Within DFT-PBE, TiSi (space group No. 65) (under biaxial strain of +3% in the (001) plane) is found to have a density of states N(E) averaged over approximately EF ± 0.2 eV of 0.646 states/eV per atom and a mean in-plane normal stress in the tension-positive convention of 5.179 GPa.

Pb2ZrTiO6 (space group P4/mmm) (started as P4/mmm) was studied in DFT-PBE, where its Debye characteristic temperature from elastic data equals 450.9 K.

Within DFT-PBE, wurtzite CuCl (remark: without LO-TO splitting) is found to have a highest phonon wavenumber at q = 0 (without LO–TO splitting) of 249 1/cm. When CuCl (F-43m) is measured, the highest zone-centre phonon is 166 cm⁻¹ (4.2 K, inelastic neutron scattering).

Au8S (space group No. 216) (under 4 GPa pressure) was studied in vdW-DF2, where its density of states N(E) averaged over approximately EF ± 0.2 eV equals 0.128 states/eV per atom.

W2Mo2Se5Te3 (space group P3m1) was studied in HSE06@PBE (remark: doubtful: the k-points may have missed a band edge, or a crossing of bands), where its calculated direct band gap equals 1.161 eV.

ordered chalcopyrite ZnSnP2 (uniaxial strain ε = -3% along [001]) was studied in SevenNet-0 (machine-learned potential), where its E_strain equals 3.380 meV per atom and its uniaxial stress (+ tensile, − compressive) equals -1.488 GPa.

Within PBE+D3(BJ), Li2PNbS6 (space group No. 146) (uniaxial strain ε = -1% along [1-100]) is found to have a V/N of 19.4 Å³/atom.

Within rev-vdW-DF2, ordered W0.5Mo0.5Se0.75Te1.25 (space group No. 6) (uniaxial strain ε = +1.5% along [010]) is found to have a V/N of 24.9 Å³/atom.

Within PBEsol+D3(BJ), a two-dimensional crystal of ordered In0.5Ga0.5S0.5Se0.5 (εyy = +4.8%, other strain components zero, y in-plane and ⊥ shortest lattice vector) (remark: doubtful) is found to have an IP of 6.02 eV.

Within PET-OMat-S+D3(BJ) (machine-learned potential), CsCl-type CsF (space group Pm-3m) is found to have a V/N of 24.4 Å³/atom. Experimentally, CsF (Fm-3m) has a volume of 27.11 Å³/atom (diffraction).

Within DFT-PBEsol, ceria (CeO2) (ε_biax = +1.5% in the (111) plane, all other strains zero) is found to have an ε(0) of 32.1. In the lab, unstrained CeO2 (Fm-3m) shows a static permittivity of 21.2 (293 K, at 0.5 to 1.5 MHz).

Within DFT-r2SCAN, ordered Sr0.5Ca0.5TiO3 (space group No. 121) (uniaxial strain ε = +1% along [110]) is found to have an average Poisson strain of -0.215 %.

Within MACE-MPA-0 (machine-learned potential), ordered Sn0.6Ge0.3Si0.1 (space group No. 160) is found to have a second-order elastic constant C44 of 13.99 GPa.

Within vdW-DF-cx, a two-dimensional crystal of Tl4O3 (biaxial in-plane strain ε = +1%) is found to have a CBM depth below vacuum of 3.46 eV.

Ti2Si3C5 (space group No. 156) (uniaxial strain ε = +1.6% along [1-100]) was studied in HSE03, where its calculated VBM–CBM gap equals 1.50 eV.

TaPbSe2 (space group No. 187) (under +6.75% shear between [0001] and [1-100]) was studied in DFT-PBE, where its density of states N(E) averaged over approximately EF ± 0.2 eV equals 0.447 states/eV per atom, its average Fermi velocity equals 4.851 10⁵ m/s, its E_strain equals 2.460 meV per atom and its stress in shear equals 0.472 GPa.